Computed values

| formula | symmetry | system | functional | remark | result | measured |
|---|---|---|---|---|---|---|
| CaPS3 | - | isolated sheet | DFT (PBEsol) | - | ionisation energy 6.83 eV | - |
| YGa3 | Pm-3m, cubic | (111) facet, 14.6 Å film | r²SCAN+rVV10 | doubtful: it includes the strain energy of another functional's geometry | E_surf 1.11 J m⁻² | - |
| MgCuP | P6_3mc, hexagonal | (11-20) facet, 3.9 Å film | DFT (r2SCAN) | - | calculated minimum direct band gap 0.365 eV | - |
| ZrMo4 | I4/m, tetragonal | (100) facet, 3.6 Å film | SG4 | - | WF 4.23 eV | - |
| La2Pd3AuP4 | C222, orthorhombic | Te_P defect (site 2 of 3), 1 in 12 | PET-OMat-S (machine-learned potential) | - | substitutional energy 1.20 eV | - |
| CsHPtF6 | C2, monoclinic | F_i⁰ defect, 36-atom cell, from the pure elements | GAM | doubtful: it includes the strain energy of another functional's geometry | defect formation enthalpy ΔHf -0.67 eV | - |
| FePtCu | Imm2, orthorhombic | (100) facet, 6.7 Å film | hybrid DFT (HSE06) | - | WF 4.26 eV | - |
| Ti5C3P2 | R-3m, rhombohedral | V_Ti⁰ defect (site 2 of 3), 40-atom cell | hybrid DFT (HSE06) | - | density of electronic states g(E) within roughly 0.4 eV on either side of the Fermi level 0.308 states/eV per atom | - |
| Ba8Sr4O11N | C2 | - | hybrid DFT (HSE06) | doubtful | calculated maximum gap around the Fermi energy 2.336 eV | - |
| LaGa6 | P4/nbm | (101) surface, 11.8 Å film | hybrid DFT (HSE06) | - | density of electronic states g(E) within roughly 0.2 eV on either side of the Fermi level 0.230 states/eV per atom | - |
| Sn2TiO4 | P4_2/mbc, tetragonal | Te_Ti defect, 1 in 4 | DD-r²SCANH | - | calculated maximum gap around the Fermi energy 2.505 eV; calculated E_LUMO − E_HOMO 2.505 eV | undoped Sn2TiO4 (P42/mbc): band gap = 1.5 eV (powder, surface photovoltage spectroscopy) |
| MoCr8 | I4/mmm, tetragonal | (101) facet, 10.8 Å film | hybrid DFT (HSE06) | - | WF 3.99 eV | - |
| ordered Ag2Te0.5Se2.5 | I4/m, tetragonal | - | DFT (r2SCAN) | - | calculated E_gap 0.00 eV | - |
| hafnium diselenide | R-3m, rhombohedral | - | PET-MAD-S 1.6+D3(BJ) (machine-learned potential) | - | G_VRH 19.69 GPa; Young's modulus (Voigt–Reuss–Hill average) 49.45 GPa; elastic tensor component C11 116.5 GPa; elastic tensor component C12 23.60 GPa; elastic tensor component C13 8.92 GPa; elastic tensor component C33 37.33 GPa | - |
| scandium(III) telluride | Fddd, orthorhombic | - | DFT (r2SCAN) | - | cell volume per atom 30.4 Å3/atom | volume = 29.41 Å³/atom (298 K, diffraction) |
| V4Co5Pd | Cm, monoclinic | - | DFT (PBEsol) | - | density of electronic states g(E) within roughly 0.4 eV on either side of the Fermi level 1.238 states/eV per atom; spin polarisation in the vicinity of the Fermi level -0.56 %; max. atomic spin moment ms 0.136 μ_B; excess enthalpy over a mechanical mixture of Cmcm V2Co3 and Cmcm V2Pd3 38.24 meV atom⁻¹ | - |